C3 Nb2 Ta1 (space group C2/m) by r2SCAN -> mean distance from the C site to its 6 nearest neighbours 2.238 Å
1T-hafnium(IV) sulfide, -1% [11-20] uniaxial strain by PBE+D3(BJ) -> lattice constant a 3.594 Å, lattice constant c 5.764 Å, density 6.284 g/cm³, mean distance to the nearest neighbour 2.530 Å, shortest distance from S to its first shell of neighbours 2.530 Å, longest distance from S to its first shell of neighbours 2.538 Å; vs experimental value: unstrained HfS2 (hexagonal, P-3m1): a = 3.63, c = 5.86 Å, density = 6 g/cm³
In1 N2 Sc1 (space group P4/mmm), -1% [110] uniaxial strain by GW (G0W0 from PBE) -> calculated smallest direct gap 1.514 eV
La5Pb3 (space group P63/mcm) by r2SCAN -> density of states within about 0.4 eV of the Fermi level 0.879 states/eV per atom
ScCu2InO4 (space group P2/m), -4.5% uniaxial strain along [100] by PBEsol -> calculated band gap 1.31 eV
Ag2In2GeS6 (space group Cc), +3.38% shear strain between [010] and [001] by HSEsol -> calculated band gap 1.84 eV; vs experimental value: unstrained Ag2In2GeS6 (monoclinic, Cc): band gap = 1.96 eV
Co3 Cu3 Ni1 Zn1 (space group P-6m2), under an applied pressure of 4 GPa by PW91 -> magnetic moment 0.60 μB per atom
Cd2 S2 Se1 Zn1 (space group P3m1) by PET-OMAD-S (machine-learned potential) (remark: without LO-TO splitting) -> highest zone-center phonon 316 cm⁻¹
Bi2 Ga1 Sb1 Te6, two-dimensional crystal, in the unit cell of Bi2InSbTe6 by PBE -> calculated smallest direct gap 0.769 eV
Cu3 K1 S2 (space group C2/m) by r2SCAN -> calculated smallest direct gap 0.880 eV; vs experimental value: band gap = 1.46 eV (powder, UV-vis absorption)
Cd1 P2 Pb1 (space group R3m) by PET-MAD-S 1.6 (machine-learned potential) (remark: without LO-TO splitting) -> highest zone-center phonon 287 cm⁻¹
Hf1 In2 Si2 Zr1 (space group P-3m1), under an applied pressure of 4 GPa by PET-OMAD-S (machine-learned potential) -> volume 18.2 Å³ per atom
As2 In3 P1 (space group P3m1) by PBEsol -> volume 27.3 Å³ per atom
As2 B1 Ga1 (space group R3m), +3% biaxial strain parallel to (0001) by PBEsol -> lattice constant a 3.801 Å, lattice constant c 18.27 Å, density 5.021 g/cm³, mean distance to the nearest neighbour 2.200 Å, shortest distance from Ga to its first shell of neighbours 2.390 Å, longest distance from Ga to its first shell of neighbours 2.453 Å
iron digermanide (space group Fmmm) by PBEsol -> lattice constant a 4.883 Å, lattice constant b 8.232 Å, lattice constant c 8.247 Å, density 8.059 g/cm³, mean distance to the nearest neighbour 2.491 Å; vs experimental value: FeGe2 (tetragonal, I4/mcm): density = 7.7 g/cm³
gallium monoarsenide, +2.4% biaxial strain parallel to (110) by LDA -> volume 23.1 Å³ per atom; vs experimental value: unstrained GaAs (F-43m): volume = 22.59 Å³/atom (diffraction)
Ge4SSe2Te (space group Pmmm) by PET-OMat-S (machine-learned potential) -> lowest optical phonon at the zone centre (negative if imaginary) -134.9 cm⁻¹
Br1 Hf2 I1 N2, two-dimensional crystal by r2SCAN+rVV10 (remark: doubtful) -> ionization energy 5.57 eV
Ag1 Cl2 Li1 (space group R3m) by PBEsol -> elastic constant C13 25.31 GPa, elastic constant C33 45.76 GPa, elastic constant C44 4.65 GPa, Poisson's ratio (Hill average) 0.424, longitudinal speed of sound in a polycrystal 3.171 km/s, transverse speed of sound in a polycrystal 1.151 km/s
C3 Si3 Sn2 (space group P3m1) by SevenNet-l3i5 (machine-learned potential) (remark: doubtful: it relaxed to a cell whose proportions differ from the given one's by over 8%) -> lowest optical phonon at the zone centre (negative if imaginary) 72.50 cm⁻¹
Al1 N2 Y1 (space group P-4m2) by PET-MAD-S 1.6 (machine-learned potential) (remark: without LO-TO splitting) -> highest zone-center phonon 614 cm⁻¹
sodium chromium oxide (space group C2/m), +1.5% [001] uniaxial strain by PBEsol -> volume 10.1 Å³ per atom
O6 Tc1 W1 (space group P4/mmm) by PBEsol -> density 5.870 g/cm³, mean distance to the nearest neighbour 1.869 Å, lattice constant a 5.326 Å, lattice constant c 3.768 Å, mean distance from the W site to its 6 nearest neighbours 1.898 Å
S1 Se1 Sn2 (space group Pmn21), under an applied pressure of 4 GPa by r2SCAN+rVV10 -> volume 23.6 Å³ per atom
Cu5 Pt1 (space group R-3m) by PBE -> lattice constant a 4.050 Å, lattice constant c 19.60 Å, density 9.179 g/cm³, mean distance to the nearest neighbour 2.424 Å
S5 Se3 Sn4 (space group Cm), Cm ordered phase, 46% dissimilar pairs by PBE+D3(BJ) -> formation energy -0.46 eV per atom
In2 N5 Sc2 Y1 (space group Immm), +1.6% biaxial strain parallel to (001) by PBE -> electron effective mass 0.15 electron masses
I1 N1 Sb4 (space group P3m1) by SevenNet-0 (machine-learned potential) (remark: doubtful: it includes the strain energy of another functional's geometry) -> formation energy 0.29 eV per atom
cobaltous sulfide (space group P4/nmm) by r2SCAN+rVV10 -> magnetic moment 0.25 μB per atom
Ba3 S7 Zr2 (space group I4/mmm), -0.8% biaxial strain parallel to (001) by PBE -> electron effective mass 0.25 electron masses
TaNb3N4 (space group P-6m2), +0.75% uniaxial strain along [0001] by PBEsol -> mean transverse strain -0.135 %
N2 W1 Zr1 (space group P-3m1) by PW91 (remark: doubtful: it includes the strain energy of another functional's geometry) -> formation energy -1.01 eV per atom